DFT results

[r2SCAN] orthorhombic ordered TaAs0.5P0.5 (Imm2, no. 44): mean density of states in a window of roughly ±0.2 eV centred on EF = 0.127 states/eV per atom
[PBEsol] rhombohedral RhCu5Al2 (R-3m, no. 166): mean density of states in a window of roughly ±0.2 eV centred on EF = 0.304 states/eV per atom
[vdW-DF-cx] trigonal HfTa2C2Si (P-3m1, no. 164), at 10 GPa: mean density of states in a window of roughly ±0.2 eV centred on EF = 0.557 states/eV per atom
[PBEsol] tetragonal BaAl4 (I4/mmm, no. 139), -1.5% uniaxial strain along [001]: mean density of states in a window of roughly ±0.2 eV centred on EF = 0.291 states/eV per atom, E_strain = 1.573 meV atom⁻¹, uniaxial stress (+ tensile, − compressive) = -1.404 GPa
[PBEsol] monoclinic ordered Hf0.5Ti0.5NbN2 (P2/m, no. 10), -1% uniaxial strain along [010]: mean density of states in a window of roughly ±0.2 eV centred on EF = 0.403 states/eV per atom, E_strain = 1.324 meV atom⁻¹, uniaxial stress (+ tensile, − compressive) = -3.787 GPa
[r2SCAN] orthorhombic CoNiGe2 (Pmn2_1, no. 31): mean density of states in a window of roughly ±0.2 eV centred on EF = 0.320 states/eV per atom
[PBEsol] orthorhombic diiron carbide (Pnnm, no. 58), spins alternating (001) planes: mean density of states in a window of roughly ±0.2 eV centred on EF = 0.896 states/eV per atom, max. atomic spin moment ms = 1.292 μ_B, energy difference E − E(FM start) = 80.94 meV per Fe atom
[vdW-DF] hexagonal Mn6GaSn (P-6m2, no. 187), spins alternating (0001) planes: mean density of states in a window of roughly ±0.2 eV centred on EF = 0.767 states/eV per atom, spin polarization near the Fermi level = -11.44 %, max. atomic spin moment ms = 2.042 μ_B
[PBE+rVV10L] cubic SRO (Pm-3m, no. 221): mean density of states in a window of roughly ±0.2 eV centred on EF = 0.460 states/eV per atom, spin polarization near the Fermi level = -1.25 %, max. atomic spin moment ms = 1.245 μ_B; vs experiment: SrRuO3 (Pnma): ordered moment = 1.4 μB (for Ru, neutron powder diffraction)
[PBE] Pt3PdSi4 (Pm), -1.2% biaxial strain in the (100) plane: mean density of states in a window of roughly ±0.2 eV centred on EF = 0.237 states/eV per atom, E_strain = 3.824 meV atom⁻¹, mean biaxial stress (tension positive) = -3.373 GPa
[PW91] monoclinic Ir2PtNiSi4 (Pm, no. 6), +2.4% biaxial strain in the (100) plane, other dimensions held: mean density of states in a window of roughly ±0.2 eV centred on EF = 0.178 states/eV per atom
[PBEsol] SeMoO6 (P4/mmm): mean density of states in a window of roughly ±0.2 eV centred on EF = 0.525 states/eV per atom